DFT results

r²SCAN+rVV10 gives Cl₃HgNa (space group I4̄m2) a volume per atom of 27.2 Å³ per atom. r²SCAN+U+rVV10 predicts that VCl4 (space group I222) has a volume per atom of 28.0 Å³ per atom. HSEsol predicts that Br₃CsIn (space group Fm3̄m) has a volume per atom of 36.8 Å³ per atom. r²SCAN+rVV10 gives rock-salt SnTe (space group Fm3̄m) a volume per atom of 31.7 Å³ per atom. Experimentally, it has a volume of 31.11 Å³/atom (diffraction). r²SCAN+U predicts that CoF₈Mn (space group P1̄) has a volume per atom of 11.9 Å³ per atom. r²SCAN+U gives Mn₂O₅W (space group I4₁/amd) a volume per atom of 14.4 Å³ per atom. r2SCAN gives AgF₄In (space group I4₁/a) a volume per atom of 13.6 Å³ per atom. PBE predicts that GeSmZn (space group P6₃/mmc) has a volume per atom of 21.4 Å³ per atom. r2SCAN gives CLa₂O₅ (space group Ama2) a volume per atom of 14.4 Å³ per atom. BEEF-vdW predicts that NiSi₂Th (space group Cmcm) has a volume per atom of 17.5 Å³ per atom. HSE06 predicts that Cs2ThF6 (space group P-3m1) has a volume per atom of 22.6 Å³ per atom. r²SCAN+rVV10 predicts that Zn2SiS4 (space group Pmn21) has a volume per atom of 20.3 Å³ per atom. r2SCAN predicts that BaAl2O4 (space group I-4) has a volume per atom of 15.9 Å³ per atom. Experiment gives BaAl2O4 (P6322) a volume of 14.82 Å³/atom (diffraction). r2SCAN gives CsPb (space group P4₂/nmc) a volume per atom of 51.3 Å³ per atom. r²SCAN+U predicts that MnW2O4 (space group I41/amd) has a volume per atom of 12.5 Å³ per atom. r2SCAN gives CsIrSe₂ (space group P3̄m1) a volume per atom of 25.9 Å³ per atom.